Formula & Symmetry & Method & Mean atomic volume [Å³ per atom] & experimental value \\
\hline
Al1 Co4 Fe4 Mn1 Si3 Ti3 & P4/mmm, tetragonal & DFT (r2SCAN) & 11.4 & - \\
CuCo2FeO5 & P21 & r2SCAN+U & 10.6 & - \\
Mg1 O6 Si2 V1 & C2/c, monoclinic & r2SCAN+U & 10.3 & - \\
Au2 Cu1 Se4 Ti1 & R$\bar{3}$m, rhombohedral & r2SCAN+rVV10 & 20.4 & - \\
Co1 F4 Sn1 & P2$_1$/c, monoclinic & r2SCAN+U+rVV10 & 13.6 & - \\
Ba3Si2B6O16 & P-1 & DFT (r2SCAN) & 11.5 & volume = 11.49 Å³/atom (298 K, diffraction) \\
Y3CuAs2O2 & Pnma & r2SCAN+rVV10 & 18.2 & - \\
Al2 F1 H1 Mg2 Mn1 O19 P4 V3 & Pm, monoclinic & r2SCAN+U & 11.9 & - \\